DFT results

AM05 run on In2N4ScY [R-3m], neutral Sc-on-Y antisite, 32 atoms per supercell finished: theoretical widest gap near the Fermi level = 1.655 eV, theoretical gap between filled and empty levels = 1.655 eV
LDA run on Au2BaO4 [I41/a] (remark: doubtful: it includes the strain energy of another functional's geometry) finished: formation energy = -1.33 eV/atom
LDA run on CuY2Zn [Fm-3m] finished: density of states within about 0.4 eV of the Fermi level = 0.874 states/eV per atom
optB86b-vdW run on Au2MgS4Si [Pmn21], atomically thin sheet, thickness of 2 layers finished: ionization energy = 5.47 eV
GGA-PBEsol run on TiRuO4, (010) film, about 13 Å thick ({110} on the underlying tetragonal axes), with S for the outermost O finished: mean distance to the nearest neighbour = 1.927 Å, height between the outermost atoms = 13.77 Å, distance from a replaced site to the nearest atom of the rest of the film = 2.200 Å
optB88-vdW run on SSeTi, Se-site Bi in a sheet, 1 of 12 replaced finished: theoretical widest gap near the Fermi level = 0.595 eV, theoretical gap between filled and empty levels = 0.000 eV
GGA-PBEsol run on C3Ta2Ti [I4/mmm], Ti-site Zr, 1 of 5 replaced finished: substitution energy = 0.29 eV
WC run on MgSe4Sn3 [Pm-3m] finished: volume = 25.8 Å³/atom
revPBE run on Al3As4Ga [P-43m] finished: volume = 24.1 Å³/atom
GGA-PBE run on Ge4Te3S, sheet finished: electron affinity = 3.42 eV
GGA-PBE run on Al2CoPt [Pmc21] (remark: doubtful: it includes the strain energy of another functional's geometry) finished: formation energy = -0.57 eV/atom
GGA-PBEsol run on Ti2Nb3CN4 [Immm], (010) surface, 4.3 Å film finished: surface energy = 1.58 J/m2
MACE-MPA-0 (machine-learned potential) run on WMoSe4 [C2/m] (remark: doubtful: it includes the strain energy of another functional's geometry) finished: formation energy = -0.60 eV/atom
r²SCAN run on hexagonal GeO2 finished: volume = 13.6 Å³/atom; vs experiment: volume 13.54 Å³/atom (298 K, diffraction)
GGA-PBE run on Al2GaInO6 [R3] finished: shear modulus (Hill average) = 93.70 GPa, Young's modulus (Hill average) = 242.3 GPa, highest zone-centre vibration of the computed cell = 658.3 cm⁻¹, energy of mixing from GaAlO3 and InAlO3 in the R32 structure = 4.573 meV/atom, Poisson's ratio (Hill average) = 0.293, longitudinal speed of sound in a polycrystal = 7.635 km/s
PBE0 run on Li3SrGaTe4 [P-43m], Ti substituting for Ga, 1 in 4 finished: theoretical gap between filled and empty levels = 2.045 eV, largest spin moment on one atom = 0.930 μB
r²SCAN run on YBiCl6 [P4/mmm] finished: volume = 37.9 Å³/atom
LDA run on rock-salt NTi [Fm-3m], N-site As, 1 of 16 replaced (remark: doubtful: it includes the strain energy of another functional's geometry) finished: substitution energy = 6.55 eV
GGA-PBEsol run on orthorhombic CsPbBr3 [Pnma] finished: formation energy = -1.44 eV/atom
GGA-PBEsol run on C2Si2Ti3V [P3m1], neutral missing C atom (next to 6 Ti), 32 atoms per supercell finished: density of states within about 0.4 eV of the Fermi level = 0.534 states/eV per atom
LDA run on ScAgP2S6 [P-31c], sheet, 2 layers finished: electron affinity = 4.42 eV
r2SCAN+SOC run on α-ThSi2-type LaSi2 [I41/amd], In substituting for Si, 1 in 20 (remark: doubtful: it includes the strain energy of another functional's geometry) finished: substitution energy = 0.43 eV
SevenNet-l3i5 (machine-learned potential) run on TaB2 [Cmmm] finished: volume = 9.3 Å³/atom; vs experiment: TaB2 (P6/mmm): volume 8.93 Å³/atom (diffraction)
PET-OMat-S (machine-learned potential) run on AlGaN3Y [Cc] finished: shear modulus (Hill average) = 69.20 GPa, Young's modulus (Hill average) = 180.6 GPa, highest zone-centre vibration of the computed cell = 698.7 cm⁻¹, energy of mixing from YAl2N3 and YGa2N3 in the Cmc21 structure = -0.477 meV/atom, Poisson's ratio (Hill average) = 0.305, longitudinal speed of sound in a polycrystal = 7.148 km/s